{"formula": "3C-silicon carbide", "case": "(110) facet, 20.1 Å thick hydrogen-passivated film", "xc": "PBEsol", "electron affinity (EA) [eV]": 3.6}
{"formula": "cadmium chloride (CdCl2)", "sg": "P-4m2, No. 115", "case": "2D form, 2L", "xc": "HSE06@PBE", "electron affinity (EA) [eV]": 4.2}
{"formula": "Ga2InSb3", "sg": "I-4m2, No. 119", "case": "(100) facet, 6.6 Å thick layer", "xc": "HSE06", "electron affinity (EA) [eV]": 4.3}
{"formula": "diamond cubic silicon", "case": "(111) facet, 15.8 Å thick hydrogen-passivated film", "xc": "AM05", "electron affinity (EA) [eV]": 3.8}
{"formula": "titanium orthosilicate (TiSiO4)", "sg": "Cmmm, No. 65", "case": "(010) facet, 12.7 Å thick layer", "xc": "revPBE", "electron affinity (EA) [eV]": 6.3}
{"formula": "ZnMg3S4", "sg": "R-3m, No. 166", "case": "(11-20) facet, 5.5 Å thick layer", "xc": "PBEsol+D3", "electron affinity (EA) [eV]": 4.0}
{"formula": "AlGa3As4", "sg": "P3m1, No. 156", "case": "(11-20) facet, 10.0 Å thick layer", "xc": "HSE06@PBE", "electron affinity (EA) [eV]": 3.6}
{"formula": "TiO2", "sg": "P3221", "case": "(10-11) surface, 7.8 Å film", "xc": "PBE", "electron affinity (EA) [eV]": 4.4, "observed": "TiO2 (phase not stated): electron affinity = 4.1 eV (from conduction band minimum versus vacuum)"}
{"formula": "CsO3Cl", "sg": "Pmn2_1, No. 31", "case": "(100) facet, 13.1 Å thick layer", "xc": "PBEsol", "electron affinity (EA) [eV]": 1.0}
{"formula": "wurtzite indium antimonide", "case": "(11-20) facet, 11.7 Å thick layer", "xc": "PBE", "electron affinity (EA) [eV]": 4.0, "observed": "InSb (F-43m): electron affinity = 4.59 eV"}
{"formula": "tetragonal bismuth oxyiodide", "sg": "P4/nmm, No. 129", "case": "2D form, 3L", "xc": "revPBE+D3(BJ)", "electron affinity (EA) [eV]": 4.9}
{"formula": "Ta2O5", "case": "(010) film, about 13 Å thick", "xc": "PBEsol", "electron affinity (EA) [eV]": 4.8}